Si7C3 (space group Imm2), at 16 GPa | LDA | density of states N(E) averaged over approximately E$_{F}$ ± 0.2 eV 0.255 states/eV per atom
VNbO4 (space group Cmmm) | SCAN (remark: doubtful: it includes the strain energy of another functional's geometry) | E$_{f}$ -2.84 eV per atom
AlGaAg$_{2}$O$_{4}$ (space group No. 187), (10$\bar{1}$0)-plane biaxial strain: +0.8% | PBE | cell volume per atom 12.1 A^3/atom
Mo$_{3}$WS$_{8}$ (space group No. 25) | LDA (remark: doubtful) | CBM effective mass 0.77 m_0
Ir$_{3}$NdB$_{2}$ (space group No. 191), uniaxial [11$\bar{2}$0] strain of +2.4%, laterally clamped | PBEsol | density of states N(E) averaged over approximately E$_{F}$ ± 0.2 eV 1.350 states/eV per atom | spin polarisation near the Fermi level 87.63 % | largest atomic spin magnetic moment 3.119 Bohr magnetons | energy relative to the unstrained structure 9.497 meV atom⁻¹ | uniaxial tensile stress (negative in compression) 9.329 GPa
Ge$_{5}$Si$_{3}$ (space group No. 156), uniaxially strained by +0.5% along [11$\bar{2}$0] | PW91 | cell volume per atom 22.6 A^3/atom
NbTaC$_{2}$ (space group No. 187), +1.6% (0001) biaxial strain, out-of-plane dimension fixed | PBE | density of states N(E) averaged over approximately E$_{F}$ ± 0.2 eV 0.449 states/eV per atom | average electron speed at the Fermi level 6.077 10⁵ m/s | energy relative to the unstrained structure 11.79 meV atom⁻¹ | ⟨σ$_{∥}$⟩ (tension positive) 8.520 GPa
PtTi$_{3}$Si$_{4}$ (space group No. 6), (001)-plane biaxial strain: -1.6% | PBEsol | d$_{max}$ from Si to its first coordination shell 2.842 angstrom | lattice strain perpendicular to the (001) planes 2.392 %
Pb$_{4}$P$_{2}$S$_{5}$Te$_{2}$ (space group No. 166) | HSE06 | computed smallest direct gap 0.421 eV
Sn$_{5}$CdS$_{6}$ (space group No. 6), (010)-plane biaxial strain: -0.75% | rVV10 | CBM effective mass 0.36 m_0
Ni$_{4}$GeSi (space group No. 187), at p = 12 GPa | PET-OMat-S (machine-learned potential) | cell volume per atom 10.8 A^3/atom
NiMo$_{2}$TiGe$_{8}$ (space group No. 6), (010)-plane biaxial strain: -2% | PBE | a 6.458 angstrom | cell parameter along the b axis 3.554 angstrom | c 8.326 angstrom | mass per unit volume 7.668 g/cc | mean NN distance 2.554 angstrom | shortest center-to-vertex distance in the Ti coordination polyhedron 2.569 angstrom
Ta$_{2}$O$_{5}$ (space group No. 65) | GW (G₀W₀@PBE) | computed energy band gap 3.42 eV [expt.: Ta2O5 (phase not stated): band gap = 4.2 eV (300 K)]
HfZr3Ti2N6 (space group Amm2) | PBEsol | cell volume per atom 11.1 A^3/atom
Ti3VSi4 (space group Pm), at 20 GPa | PBEsol | a 4.774 angstrom | cell parameter along the b axis 3.513 angstrom | c 6.074 angstrom | mass per unit volume 5.003 g/cc | mean NN distance 2.374 angstrom | shortest center-to-vertex distance in the Ti coordination polyhedron 2.423 angstrom
AgFe$_{3}$Mn$_{4}$O$_{12}$ (space group No. 204) | r2SCAN | largest atomic spin magnetic moment 4.040 Bohr magnetons
TaN (space group No. 186) | LDA | density of states N(E) averaged over approximately E$_{F}$ ± 0.2 eV 0.214 states/eV per atom | average electron speed at the Fermi level 3.375 10⁵ m/s | modulus of rigidity (Hill average) 70.34 GPa | polycrystalline Young's modulus (Hill) 194.5 GPa | energy difference ΔE with respect to the P$\bar{6}$2m phase 476.8 meV atom⁻¹ | isotropic Poisson ratio (VRH) 0.383 [expt.: TaN (hexagonal): Young's modulus = 590 GPa]
Si$_{7}$C$_{4}$Ge$_{3}$ (space group No. 44), (001)-plane biaxial strain: -1.2% | MACE-MPA-0 (machine-learned potential) | cell volume per atom 14.0 A^3/atom
Heusler SnMnNi$_{2}$, (111)-plane biaxial strain: -2.25% | revTPSS | density of states N(E) averaged over approximately E$_{F}$ ± 0.2 eV 0.595 states/eV per atom | average electron speed at the Fermi level 4.767 10⁵ m/s | spin polarisation near the Fermi level -26.50 % | largest atomic spin magnetic moment 3.477 Bohr magnetons
Al$_{3}$InN$_{4}$ (space group No. 31) | HSE06@PBE | computed smallest direct gap 3.278 eV
Ag$_{2}$Au$_{2}$NaP$_{4}$ (space group No. 164) | PBEsol | cell volume per atom 20.6 A^3/atom
Fe$_{3}$RuSi$_{4}$ (space group No. 146) | PET-OMat-S (machine-learned potential) (remark: without LO-TO splitting) | highest phonon wavenumber at q = 0 (without LO–TO splitting) 457 cm^-1
Pb$_{3}$S$_{2}$Se (space group No. 164) | PET-OMat-S (machine-learned potential) | compression modulus 47 GPa
AgNi (space group No. 166) | MACE-MPA-0 (machine-learned potential) (remark: without LO-TO splitting) | highest phonon wavenumber at q = 0 (without LO–TO splitting) 211 cm^-1
CuAu-ordered GaInSb$_{2}$ (space group No. 115) | B3LYP (remark: doubtful: the run may have ended in a false, metastable or unconverged electronic or spin state) | computed smallest direct gap 0.438 eV [expt.: Ga0.5In0.5Sb (alloy, F-43m): band gap = 0.43 eV]
GeHfO$_{4}$ (space group No. 65) | PBEsol | cell volume per atom 11.0 A^3/atom [expt.: GeHfO4 (I41/a): volume = 10.34 Å³/atom (diffraction)]
HfTiS2Se2, sheet, +0.8% uniaxial strain along a shortest lattice vector | PBE | in-plane transverse strain -0.165 %
Cu$_{4}$Cl$_{3}$Br (space group No. 156), uniaxially strained by +2.4% along [1$\bar{1}$00] | PET-MAD-S 1.6 (machine-learned potential) | cell volume per atom 20.0 A^3/atom
Ge$_{2}$BC$_{2}$ (space group No. 139) | PBEsol (remark: doubtful) | mass per unit volume 5.049 g/cc
ZrTi3Si8 (space group C222), +0.5% biaxial strain in the (001) plane | PBE | density of states N(E) averaged over approximately E$_{F}$ ± 0.4 eV 0.362 states/eV per atom | energy relative to the unstrained structure 0.776 meV atom⁻¹ | ⟨σ$_{∥}$⟩ (tension positive) 1.728 GPa
Co$_{3}$GeSi$_{4}$ (space group No. 146) | GFN1-xTB (tight binding) (remark: without LO-TO splitting) | highest phonon wavenumber at q = 0 (without LO–TO splitting) 363 cm^-1
TiCoCu2 (space group Pmmm) | MACE-MPA-0 (machine-learned potential) | cell volume per atom 12.8 A^3/atom